DFT results

Calculations on Ti₃Nb₂Au₃C₄ [P6₃/mmc, hexagonal] with PBEsol yield a net magnetic moment of 0.00 μB/atom.
Calculations on NbGeSb [Pnma, orthorhombic] with r²SCAN yield a shear modulus of 94 GPa and a Young's modulus of 227 GPa.
Calculations on orthorhombic CaTiO₃ with PBEsol yield a volume of 11.0 Å³/atom. Experimentally, it has a volume of 11.18 Å³/atom (diffraction).
Calculations on a (110)-oriented surface of Cs₂NaTlF₆ [Fm3̄m, cubic] with r²SCAN+rVV10 yield a surface energy of 0.50 J/m2.
With r²SCAN, we obtain for MgGeWN4 [R3] a net magnetic moment of 0.00 μB/atom.
With r²SCAN+rVV10, we obtain for LiNbSeS [Pnma, orthorhombic] a formation energy of -1.38 eV/atom.
With HSE06+D3, we obtain for Bi₂O₃ [P4/nmm, tetragonal] a volume of 16.0 Å³/atom. Measurements on Bi2O3 (P-421c) find a volume of 16.91 Å³/atom (diffraction).
Calculations on a (101)-oriented surface of Ag₅Bi₄Se₄S₅ [I4/mmm, tetragonal] with r²SCAN+rVV10 yield a surface energy of 0.51 J/m2.